compound, space group, system, experiment, method, remark, result
wolframite-type GaTaO4, P2/c, -, "band gap = 4.61 eV (powder, diffuse reflectance)", N12, -, calculated widest gap in the density of states around E_F 3.539 eV; calculated gap between the highest occupied and lowest unoccupied levels 3.539 eV
In2GeSTe2(11-20) slab, P3m1, 6.2 Å film, -, PBEsol, -, electron affinity χ 4.09 eV
K2TiWN4, I-4, "neutral titanium-on-potassium antisite (site 1 of 2), 40-atom cell", -, HSE06, -, calculated gap between the highest occupied and lowest unoccupied levels 0.000 eV; M_tot per cell 3 μB; largest atomic spin magnetic moment 1.663 μB
Be13AsTe12, P-1, middle pair, -, LDA, -, calculated widest gap in the density of states around E_F 2.403 eV; calculated gap between the highest occupied and lowest unoccupied levels 0.000 eV
LaY2ScO6(010) slab, Cm, 7.4 Å film, -, HSE06, -, VBM depth below vacuum 5.28 eV
TlCl(110) slab, Fm-3m, 11.2 Å film, "bulk TlCl (CsCl structure, Pm-3m): smallest direct gap = 3.41 eV (4.2 K, X6+ to X6-)", HSE06, -, calculated smallest direct gap 3.015 eV
Ba2MnB2O6(100) slab, C2/m, 12.5 Å film, -, r2SCAN+rVV10, not the ground state, electron affinity χ 0.71 eV
PbMn2Br6, -, sheet, -, HSE06, -, VBM depth below vacuum 7.51 eV